First-principles data

Sc5BiSe4 in Immm, orthorhombic, -0.5% biaxial strain parallel to (001) by SevenNet-0 (machine-learned potential) => volume 22.0 Å³/atom
Sc3Au2In in P4/mmm, tetragonal by DFT (PBEsol) => volume 19.9 Å³/atom
FrKAlAgCl6 in F-43m, cubic by SCAN => volume 26.0 Å³/atom
V3Te4 in R-3 by HISS => volume 25.0 Å³/atom [expt.: V3Te4 (C2/m): volume 22.29 Å³/atom (diffraction)]
Sr2CuZn2Sb3 in P6_3/mmc, hexagonal, pressure: 0.5 GPa by DFT (r2SCAN) => volume 26.6 Å³/atom
51R-SiC, uniaxially strained by +1.2% along [0001] by DFT (PBEsol) => volume 10.5 Å³/atom [expt.: unstrained SiC (51-layer polytype, R3m): volume 10.34 Å³/atom (diffraction)]
Pd3Co2AgIn2 in R3m by SevenNet-0 (machine-learned potential) => volume 16.2 Å³/atom
MgB4 in Pnma, orthorhombic by hybrid DFT (HSE06) => volume 8.8 Å³/atom [expt.: volume 9.04 Å³/atom (diffraction)]
RuPtCoAl3 in P4mm, +1.5% biaxial strain in the (001) plane by DFT (PBEsol) => volume 13.2 Å³/atom
Ti2WHf3 in P4/mmm, tetragonal by BEEF-vdW => volume 19.6 Å³/atom
MnIn12 in Im-3 by PET-OMat-S (machine-learned potential) => volume 26.1 Å³/atom
KRhBr6 in R-3, rhombohedral by DFT (PBEsol) => volume 26.7 Å³/atom
Ti5Fe4Au in P4/mmm, tetragonal by DFT (PBEsol) => volume 13.2 Å³/atom
Ta4VMn5 in P4/mmm by DFT (r2SCAN) => volume 13.6 Å³/atom
Mg2ZrRu4Ge in P4/mmm, tetragonal by MACE-MPA-0 (machine-learned potential) => volume 15.6 Å³/atom
In5P2Bi2Sb in C2 by MACE-MPA-0 (machine-learned potential) => volume 33.1 Å³/atom
CdHg3S4 in P-43m, +3% biaxial strain in the (110) plane by Stillinger-Weber (force field) => volume 25.9 Å³/atom
Ti4MoSi3 in Cmmm, orthorhombic, pressure: 6 GPa by DFT (PBEsol) => volume 14.0 Å³/atom
ordered IrGa0.2Al0.8 in P4/mmm, tetragonal by hybrid DFT (HSE06) => volume 13.4 Å³/atom
TaNbS in P4mm, tetragonal by r²SCAN+D3(BJ) => volume 16.8 Å³/atom
Ti3IrNi3Si5 in R3m, rhombohedral by PET-OMat-S (machine-learned potential) => volume 14.9 Å³/atom
Ag2HgSbTe4 in I-42m by MACE-MPA-0 (machine-learned potential) => volume 36.2 Å³/atom
BiPTe2S4 in P1, triclinic by PET-MAD-S 1.6 (machine-learned potential) => volume 30.1 Å³/atom
delafossite ScCuO2 in R-3m, rhombohedral, +4.5% biaxial strain parallel to (0001) by PBEsol+U => volume 13.4 Å³/atom [expt.: unstrained ScCuO2 (R-3m): volume 12.75 Å³/atom (diffraction)]